Task: estimate the SevenNet-0 (machine-learned potential) result for NaLaTi2O6 (P4/mmm, tetragonal) (+1.2% uniaxial strain along [010]).
Answer: V/N 12.1 Å3/atom

Task: estimate the PBE+D3 result for SiCO4 (C222_1, orthorhombic) (-3.6% uniaxial strain along [001]).
Answer: conduction-band effective mass 0.57 m_e

Q: What does GGA-PBEsol give for cubic LaAlO3 (Pm-3m, cubic) (+3% biaxial strain in the (110) plane)?
A: The theoretical energy gap is 3.03 eV.
Measurements on unstrained LaAlO3 (R-3c) find a band gap of 5.6 eV (single crystal, optical measurement).

Task: estimate the PBEsol+D3 result for SiSe2 (Pa-3).
Answer: theoretical energy gap 0.00 eV
In experiments on SiSe2 (phase not stated), the band gap is 2.4 eV.

Task: estimate the WC result for MgCu2HfO4 (P-6m2, hexagonal) (remark: doubtful).
Answer: density of states within about 0.2 eV of the Fermi energy 0.479 states/eV per atom

Q: What does GGA-PBE give for KSc2TaO6 (P4mm)?
A: The formation energy is -2.86 eV atom⁻¹.

Task: estimate the LDA result for Mg5ZnO6 (Cmmm, orthorhombic) (at 5 GPa).
Answer: theoretical energy gap 2.95 eV

Task: estimate the LDA result for hawleyite (CdS) (remark: without LO-TO splitting).
Answer: maximum zone-center phonon frequency (no LO-TO splitting) 256 cm-1
Experimentally, CdS (F-43m) has a highest zone-centre phonon of 246 cm⁻¹ (film, 4.1 nm, 100 K, in situ resonant Raman).